| Formula | Symmetry | System | Theory | Remark | Result | observed |
|---|---|---|---|---|---|---|
| BiMn2SbO6 | R3 | +0.75% biaxial strain in the (0001) plane | DFT-PBEsol | - | average volume per atom 12.2 A^3/atom | - |
| ordered AlP$_{0.2}$As$_{0.8}$ | R3m, #160 | - | vdW-DF-cx | - | calculated lowest direct band-gap energy E$_{dir}$ 2.073 eV | - |
| Hf$_3$S$_4$Se$_2$ | - | 2D sheet | rSCAN | - | calculated band gap E$_g$ 1.14 eV | - |
| PbBi2Te4 | - | sheet | DFT-r2SCAN | - | VBM depth below vacuum 5.70 eV | - |
| WSiC$_2$ | Cm, #8 | -0.5% uniaxial strain along [100] | DFT-PBEsol | doubtful: the average over energy may be far from the value at the Fermi level itself, and can even change the other way | D(E) averaged from about 0.4 eV below to about 0.4 eV above E$_F$ 0.347 states/eV per atom | - |
| β-Sn | I4$_1$/amd, #141 | -2% biaxial strain in the (001) plane | PW91 | - | average volume per atom 28.1 A^3/atom | unstrained Sn (I41/amd): volume = 27.05 Å³/atom (diffraction) |
| WO$_3$ | P4/nmm, #129 | - | WC | - | frequency of the lowest Γ-point optical mode (negative values denote imaginary frequencies) -151.7 cm^-1 | - |
| ordered In$_{0.5}$Al$_{0.5}$P$_{0.5}$Sb$_{0.5}$ | Pmm2, #25 | - | DFT-PBEsol | - | frequency of the lowest Γ-point optical mode (negative values denote imaginary frequencies) 62.74 cm^-1 | - |
| HfGeO$_4$ | Pmmn, #59 | - | DFT-PBE | without LO-TO splitting | top zone-centre optical mode 681 cm^-1 | - |
| rock-salt YAs | Fm-3m | - | DFT-PBEsol | - | bulk modulus 83 GPa | - |
| ScGe$_2$SbTe$_5$ | P3m1, #156 | - | rev-vdW-DF2 | - | hole effective mass m$_h$* harmonically averaged over directions 0.128 m0 | - |
| MnP-type PdSi | Pnma, #62 | - | DFT-PBEsol | - | average volume per atom 14.5 A^3/atom | volume = 14.65 Å³/atom (diffraction) |